Formula & Symmetry & Case & Theory & Remark & IP [eV] & observed \\
\hline
tetragonal silver indium selenide & - & (110) facet, slab thickness = 8.6 Å & r2SCAN & - & 5.88 & - \\
InAlO3 & Cc & (010) surface, 12.1 Å film & RPBE & - & 6.37 & - \\
Cd2HgSeTe2 & P3m1 & (11-20) surface, 4.5 Å film & PBEsol & - & 5.36 & - \\
Ga$_{2}$SbBi & No. 160 & (11-20) facet, slab thickness = 8.9 Å & PBE & - & 4.27 & - \\
NaSbO2 & C2/c & (001) surface, 4.4 Å film & vdW-DF-cx & - & 4.80 & - \\
Sc$_{3}$InN$_{4}$ & No. 12 & (010) facet, slab thickness = 6.5 Å & PBE & - & 4.18 & - \\
2H β-gallium selenide & - & 2D sheet, 4-layer-thick film & PBE+D3(BJ) & - & 5.22 & GaSe (P-6m2): ionisation energy = 5.4 eV (ultraviolet photoemission in ultrahigh vacuum) \\
Ga$_{2}$SeS & No. 156 & 2D sheet, 4-layer-thick film & r2SCAN+D3(BJ) & doubtful & 5.99 & - \\
ScInN$_{2}$ & No. 123 & (110) facet, slab thickness = 9.1 Å & PBEsol & - & 3.89 & - \\
SiCO4 & C2221 & (110) surface, 4.4 Å film & PBE0@PBE & - & 10.37 & - \\
akimotoite (magnesium metasilicate) & No. 148 & (0001) facet, slab thickness = 4.6 Å & PBEsol+D3 & - & 4.37 & - \\
Mg$_{2}$AsCl & No. 160 & (11-20) facet, slab thickness = 6.5 Å & HSE06 & - & 5.03 & - \\
rutile TiO2 & P42/mnm & (100) surface, 13.9 Å film & PBE & - & 7.58 & TiO2 (P42/mnm): ionisation energy = 8.2 eV ((110) face) \\
SrCaTe$_{2}$ & No. 123 & (110) facet, slab thickness = 12.9 Å & r2SCAN & - & 4.80 & - \\
WS2 & P63/mmc & sheet, 2 layers & HSE06 & - & 5.69 & WS2 (R3m): ionisation energy = 5.74 eV (film, 1 layer) \\
rock-salt tin selenide & No. 225 & (001) facet, slab thickness = 9.0 Å & PBEsol & - & 4.29 & SnSe (orthorhombic (GeS-type, Pnma)): ionisation energy = 4.92 eV ((100) face, XPS secondary cut-off) \\